HSE06 run on Ga3Al4P6As [R3m] finished: calculated widest gap near the Fermi level = 1.829 eV, calculated gap between filled and empty levels = 1.829 eV
HSE06 run on kesterite Cu₂GeS₄Zn, P substitutional on Zn (P_{Zn}), 1 in 5 finished: calculated widest gap near the Fermi level = 1.135 eV, calculated gap between filled and empty levels = 1.135 eV, net spin moment of the cell = 1 μB, largest spin moment on one atom = 0.327 μB; vs experiment: undoped Cu2GeS4Zn (I-4): band gap 2.25 eV (single crystal, spectroscopic ellipsometry at room temperature)
r2SCAN+D3(BJ) run on CdTe₆Zn₅ [R3], Ga substitutional on Zn (Ga_{Zn}) (site 3 of 3), 1 in 20 (remark: doubtful: the moment doesn't fit the electron count, so bands are partly filled on this k-mesh) finished: calculated widest gap near the Fermi level = 1.256 eV, calculated gap between filled and empty levels = 0.000 eV
TPSSh run on BPSi₂ [I4̄2d], Sb substitutional on P (Sb_{P}), 1 in 16 finished: calculated widest gap near the Fermi level = 0.775 eV, calculated gap between filled and empty levels = 0.775 eV